First-principles data

We ran r2SCAN+rVV10 on BiBrGa₂ in P6̄m2, No. 187 and found that its calculated band gap is 0.00 eV.
When Br₃KSr in P4/mbm, No. 127 (cell parameters taken from KSrCl₃) is calculated with PBE, the shear modulus (Hill average) is 7.77 GPa, the Young's modulus (Hill average) is 21.70 GPa, the elastic constant C11 is 40.70 GPa, the elastic constant C12 is 38.24 GPa and the elastic constant C13 is 16.22 GPa.
When rutile NbO2 in P42/mnm is calculated with PBE, the density of states within about 0.2 eV of the Fermi level is 0.524 states/eV per atom.
When MoRe in Cmm2, No. 35 (at a pressure of 9 GPa) is calculated with r²SCAN, the density of states within about 0.2 eV of the Fermi level is 0.817 states/eV per atom.
We ran PBE on Si₈W₃Zr in Amm2, No. 38 and found that its volume is 14.9 Å³ per atom.
When AlAs₄Gd₃K₃ in P6₃mc, No. 186 is calculated with PBE+U, the volume is 28.8 Å³ per atom.
When Zn6GaSb in P-6m2 is calculated with rev-vdW-DF2 (remark: doubtful: it includes the strain energy of another functional's geometry), the formation energy is 0.12 eV per atom.
We ran r2SCAN+rVV10 on ordered ReW₀.₅Mo₀.₅Te₄ in Pm, No. 6 (at a pressure of 1.5 GPa) and found that its volume is 25.0 Å³ per atom.
When GeO2 (P42/mnm) is measured, the C13 is 187.4 GPa (single crystal, ultrasonics), the C33 is 599.4 GPa (single crystal, ultrasonics) and the C44 is 161.5 GPa (single crystal, ultrasonics). When argutite (germania) is calculated with PET-OMat-S (machine-learned potential), the elastic constant C13 is 145.9 GPa, the elastic constant C33 is 490.1 GPa and the elastic constant C44 is 133.8 GPa.
We ran r2SCAN+D3(BJ) on ordered GaTe₀.₇₅Se₀.₂₅ in P6̄m2, No. 187 and found that its hole mass (harmonic mean over directions) is 0.186 m_e and its energy relative to the P3m1 order is -0.044 meV/atom.
When MgBeZn2S4 in R3m (-2.4% uniaxial strain along [1-100]) is calculated with PBEsol, the volume is 18.6 Å³ per atom.
We ran PBE on As₄Cu₇Mn in P4̄2m, No. 111 (at a pressure of 1 GPa) and found that its lattice constant a is 5.959 Å, its lattice constant c is 5.570 Å, its density is 6.712 g/cm³ and its mean distance to the nearest neighbour is 2.383 Å.
When thallium(I) iodide (TlI) in Fm3̄m, No. 225 is calculated with PBE+SOC, the hole mass (harmonic mean over directions) is 0.377 m_e.
Experiment gives InGa3N4 (alloy, P63mc) a band gap of 2.55 eV (film, 105 nm, 295 K, optical transmission). We ran GW (G0W0@PBE) on InGa3N4 in P-4m2 (+2.4% biaxial strain in the (001) plane) and found that its calculated band gap is 1.56 eV.
When BaMnSb₂ in I4/mmm, No. 139 is calculated with PBE (remark: not the ground state), the net magnetic moment is 1.06 μB per atom.
In experiments on GeS0.25Se0.75 (alloy, Pnma), the band gap is 1.27 eV (nanostructure, diffuse reflectance). When ordered GeS₀.₂₅Se₀.₇₅ in Pm, No. 6 is calculated with GW (G0W0@PBEsol), the calculated band gap is 1.34 eV.
In experiments on Si3N4 (P63/m), the highest zone-centre phonon is 1045 cm⁻¹ (beta, ceramic, 300 K, micro-Raman). When beta-silicon nitride (initial structure: P63/m) is calculated with PBE (remark: without LO-TO splitting), the highest zone-center phonon frequency is 1027 cm⁻¹.
When FeCo3 in P4/mmm is calculated with PBE, the density of states within about 0.2 eV of the Fermi level is 1.071 states/eV per atom, the mean Fermi velocity is 3.078 10⁵ m/s, the spin polarisation near the Fermi level is -67.96 %, the largest spin moment on one atom is 2.572 μB and the energy relative to the Pmm2 structure is -20.47 meV/atom.
We ran LDA on HfO₄Sn in P4/mmm, No. 123 (at a pressure of 12 GPa) and found that its volume is 10.2 Å³ per atom.
We ran GFN1-xTB (tight binding) on SnSi4Ge5 in R3m (+1.6% uniaxial strain along [0001]) and found that its energy relative to the unstrained cell is 2.132 meV/atom and its uniaxial stress, positive in tension is 1.725 GPa.
We ran PBE on HfTaAlC in P-3m1 (P-3m1 order with 17% unlike pairs) and found that its volume is 15.5 Å³ per atom.
When C₂HfNb in Pmmn, No. 59 is calculated with PBE, the volume is 11.9 Å³ per atom.
When Mo₂NbSe₈W in Pmm2, No. 25 (+1.5% isotropic strain within the (010) plane) is calculated with rev-vdW-DF2, the energy relative to the unstrained cell is 5.799 meV/atom and the mean in-plane stress, positive in tension is 2.834 GPa.
When ordered CsTlI₁.₅Cl₁.₅ in R3m, No. 160 is calculated with HSE06@PBE, the calculated smallest direct gap is 1.672 eV.
We ran PET-OMat-S (machine-learned potential) on ordered HgS₀.₅Te₀.₂₅Se₀.₂₅ in P4̄m2, No. 115 and found that its volume is 30.3 Å³ per atom.
When SeTeW in P6₃mc, No. 186 is calculated with PBE+D3(BJ), the lowest optical phonon at the zone centre (negative if imaginary) is 27.80 cm⁻¹.
When Ti3Nb3Al2C4 in P3m1 (+2% uniaxial strain along [11-20], other dimensions held) is calculated with PBEsol, the calculated band gap is 0.00 eV.
We ran SevenNet-l3i5+D3(BJ) (machine-learned potential) on Be₂ClInN₂ in P6̄m2, No. 187 and found that its lowest optical phonon at the zone centre (negative if imaginary) is 84.35 cm⁻¹.
We ran r²SCAN on F₄MnSn in C2/c, No. 15 and found that its largest spin moment on one atom is 4.600 μB.
When Se₄SnV in P3̄m1, No. 164 is calculated with PBE, the density of states within about 0.2 eV of the Fermi level is 0.463 states/eV per atom, the spin polarisation near the Fermi level is 70.32 % and the largest spin moment on one atom is 1.400 μB.
We ran PBEsol on CoNi₃Si₄ in Pm, No. 6 (remark: doubtful: it includes the strain energy of another functional's geometry) and found that its formation energy is -0.59 eV per atom.
When ordered Sn₀.₂₅Ge₀.₇₅ in P3m1, No. 156 is calculated with PBEsol, the lowest optical phonon at the zone centre (negative if imaginary) is 35.55 cm⁻¹.